DFT results

Calculations on Ag3NiF6 (space group P-1) with r²SCAN+U yield a volume of 13 Å³/atom.
Calculations on sodium gadolinium sulfide (space group R-3m) with DFT (PBE) yield a volume of 24 Å³/atom. In the lab, it shows a volume of 23.27 Å³/atom (diffraction).
Calculations on La2InSn2 (space group Immm) with r2SCAN meta-GGA yield a volume of 30 Å³/atom.
With DFT (PBE), we obtain for LaPdAuIn2 (space group P4/nmm) a volume of 24 Å³/atom.
With r²SCAN+rVV10, we obtain for Y(OH)3·H2O (space group Pmn21) a volume of 8 Å³/atom.
With r2SCAN meta-GGA, we obtain for NiAs-type FeS (space group P63/mmc) a volume of 15 Å³/atom. In experiments on it, the volume is 14.81 Å³/atom (diffraction).
Calculations on LaMoO3 (space group R-3c) with r²SCAN+U yield a volume of 13 Å³/atom.
With r2SCAN meta-GGA, we obtain for Y4NiAs (space group P21/m) a volume of 25 Å³/atom.
Calculations on TlAg3S2 (space group C2/m) with DFT (PBE) yield a volume of 24 Å³/atom. When TlAg3S2 (Pbcn) is measured, the volume is 21.01 Å³/atom (diffraction).
With r²SCAN+rVV10, we obtain for CsCdSb (space group Cmcm) a volume of 36 Å³/atom.
Calculations on silver indium sulfide (space group P42/m) with DFT (PBE) yield a volume of 37 Å³/atom. In experiments on AgInS2 (R-3m), the volume is 19.76 Å³/atom (diffraction).
Calculations on thallium tetrafluoroborate (space group Pnma) with r2SCAN meta-GGA yield a volume of 15 Å³/atom. As measured, TlBF4 (Pnma) has a volume of 16.96 Å³/atom (diffraction).
With HSE06 hybrid DFT, we obtain for LiMgAlF6 (space group P312) a volume of 10 Å³/atom.
Calculations on Rb2CuBeBr6 (space group P21/m) with r²SCAN+rVV10 yield a volume of 31 Å³/atom.
With DFT (PBE), we obtain for beryllium silicon nitride (space group Pmc21) a volume of 8 Å³/atom. Measurements on BeSiN2 (Pna21) find a volume of 8.36 Å³/atom (diffraction).
With r2SCAN meta-GGA, we obtain for TiMoB (space group Cmcm) a volume of 12 Å³/atom.